PBEsol+DMFT predicts that NbFe<sub>4</sub>Au (space group No. 216) has a largest local d moment surviving at long times in the paramagnet of 1.416 μB, a largest equal-time local magnetic moment of any d shell of 2.204 μB and a quasiparticle mass renormalization of 3.345.

HSE06 predicts that Sr2OS (space group R-3m) has a calculated smallest direct gap of 3.979 eV.

SevenNet-l3i5 (machine-learned potential) predicts that CoPt<sub>2</sub>Ni (space group No. 10) has a Hill shear modulus of 74.81 GPa, a Young's modulus E in the Hill approximation of 203.8 GPa, a ν<sub>H</sub> of 0.362, a speed of sound (longitudinal, polycrystalline) of 4.719 km/s, a v<sub>t</sub> (polycrystal) of 2.194 km/s and a θ<sub>D</sub> from elastic constants of 308.5 K.

GFN1-xTB (tight binding) predicts that ordered In<sub>0.25</sub>Ga<sub>0.75</sub>P<sub>0.75</sub>As<sub>0.25</sub> (space group No. 38) (uniaxially strained by -1% along [001]) has a cell volume per atom of 23.3 A^3/atom.

r2SCANh gives KAlSbH (space group R3m) a calculated band gap of 2.49 eV.

r2SCAN+D3(BJ) predicts that RbBeCl<sub>3</sub> (space group No. 36) (uniaxially strained by +2.4% along [001]) has a cell volume per atom of 25.8 A^3/atom.

MGGAC gives Mg2CdZnTe4 (space group P-42m) a directionally averaged hole effective mass (harmonic mean) of 0.418 m_0.

PBEsol gives Mn2GaC MAX phase (space group P63/mmc) a formation enthalpy of -0.22 eV atom⁻¹.

PET-OMat-S (machine-learned potential) gives InGa6P5As2 (space group R3m) (-2.25% uniaxial strain along [11-20]) a ΔE vs. the undeformed cell of 3.967 meV per atom and an axial stress under uniaxial loading (tensile positive) of -2.521 GPa.

r2SCAN gives BeAg2TiS4 (space group I-42m) (-1% uniaxial strain along [100]) a ΔE vs. the undeformed cell of 0.239 meV per atom and an axial stress under uniaxial loading (tensile positive) of -0.370 GPa.

r2SCAN gives ordered Mg<sub>0.25</sub>Zn<sub>0.75</sub>Se (space group No. 115) (constrained to the MgZn<sub>3</sub>S<sub>4</sub> lattice) a static dielectric constant of 7.5.

r2SCAN predicts that Ca<sub>4</sub>H<sub>6</sub>BrCl (space group No. 12) (-0.75% equibiaxial strain in (010)) (remark: without LO-TO splitting) has a highest Γ-point phonon frequency of 1168 cm-1.

MACE-MPA-0 (machine-learned potential) gives BaPdNiAl (space group No. 160) (remark: without LO-TO splitting) a highest Γ-point phonon frequency of 276 cm-1.

PBEsol+D3(BJ) gives BeCu<sub>2</sub>GeSe<sub>2</sub>S<sub>2</sub> (space group No. 5) (remark: doubtful: it includes the strain energy of another functional's geometry) an E<sub>mix</sub> (ref. BeCu<sub>2</sub>GeS<sub>4</sub> and BeCu<sub>2</sub>GeSe<sub>4</sub>, both I-42m) of 2.766 meV per atom.

mBJ predicts that CuAgGeS<sub>2</sub>Te (space group No. 8) has a calculated smallest direct gap of 0.729 eV.

HSE06 gives Ba<sub>4</sub>PI<sub>4</sub>Br (space group No. 12) (-1.6% equibiaxial strain in (100)) a calculated smallest direct gap of 2.325 eV.

LDA predicts that alpha-ThSi2-type LaGe<sub>2</sub> (space group No. 141) (ε = +1.5% along [001], all other strain components zero) (remark: doubtful) has a mean density of states in a window of roughly ±0.2 eV centred on E<sub>F</sub> of 0.393 states/eV per atom.

HSE06 predicts that Mo<sub>6</sub>B<sub>3</sub>C (space group No. 38) (-1.5% equibiaxial strain in (001)) (remark: without LO-TO splitting) has a highest Γ-point phonon frequency of 601 cm-1.

PET-MAD-S 1.6+D3(BJ) (machine-learned potential) predicts that ordered CaHg<sub>0.5</sub>Zn<sub>0.5</sub>S<sub>2</sub> (space group No. 160) has an elastic tensor component C<sub>44</sub> of 0.63 GPa and a ν<sub>H</sub> of 0.446.

HSE06 gives K<sub>2</sub>PdClBr<sub>3</sub> (space group No. 38) a calculated smallest direct gap of 2.598 eV.

CHGNet 0.3.0+D3(BJ) (machine-learned potential) predicts that InS (space group No. 160) has a cell volume per atom of 26.2 A^3/atom. Measurements on InS (Pnnm) find a volume of 23.29 Å³/atom (diffraction).

r2SCAN+SOC predicts that Nb<sub>2</sub>CuCS<sub>2</sub> (space group No. 156) has a mean density of states in a window of roughly ±0.2 eV centred on E<sub>F</sub> of 0.247 states/eV per atom.

SCAN gives MoIr (space group No. 123) a mean density of states in a window of roughly ±0.2 eV centred on E<sub>F</sub> of 0.452 states/eV per atom and an average Fermi velocity of 7.829 10⁵ m/s.

OFR2 predicts that CrC<sub>2</sub> (space group No. 191) (remark: not the ground state) has a calculated band gap of 0.00 eV.

vdW-DF3-opt2 gives GaAl<sub>2</sub>P<sub>3</sub> (space group No. 21) a calculated smallest direct gap of 1.614 eV.

PBEsol gives RbPtO<sub>6</sub>Cl (space group No. 149) (uniaxially strained by +0.5% along [0001]) a cell volume per atom of 14.6 A^3/atom.

HSE06 gives Cs<sub>2</sub>RbTlCl<sub>4</sub> (space group No. 139) (uniaxially strained by -1% along [001]) a unit-cell parameter a of 6.843 Å, a c of 13.52 Å, a mass density of 3.658 g/cm³, an average distance from each atom to its closest neighbor of 3.356 Å, a shortest Tl–neighbor distance in the first coordination shell of 3.303 Å and a longest center-to-vertex distance in the Tl coordination polyhedron of 3.422 Å.

PET-OMAD-S (machine-learned potential) gives Nb<sub>2</sub>Mo<sub>4</sub>IrPt (space group No. 6) a compression modulus of 249 GPa.

PBEsol predicts that LiAg2Cu2 (space group Cmcm) (remark: doubtful: the cell and its end members may not have kept one structure) has an E<sub>mix</sub> (ref. Ag<sub>3</sub>Cu<sub>2</sub> and Li<sub>3</sub>Cu<sub>2</sub>, both I4/mmm) of -90.59 meV per atom.

PET-OMat-S (machine-learned potential) predicts that LaScCS (space group No. 160) has a wavenumber of the lowest-lying optical phonon at the Brillouin zone centre (negative if imaginary) of 122.5 cm-1.

PBEsol gives Hf<sub>2</sub>Ti<sub>4</sub>CN<sub>3</sub> (space group No. 5) a speed of sound (longitudinal, polycrystalline) of 6.981 km/s, a v<sub>t</sub> (polycrystal) of 4.196 km/s and a θ<sub>D</sub> from elastic constants of 598.6 K.

HSE06+D3(BJ) gives Bi2P2Te4I3Br (space group Cm) a cell volume per atom of 31.6 A^3/atom.